With r2SCAN meta-GGA, we obtain for InNb2S4 (space group #44) a bulk modulus B0 of 49 GPa.

With r2SCAN meta-GGA, we obtain for Ta3W2 (space group #139) a bulk modulus B0 of 241 GPa. In the lab, Ta0.6W0.4 (alloy, Im-3m) shows a bulk modulus of 237.9 GPa (298 K, ultrasonic pulse superposition).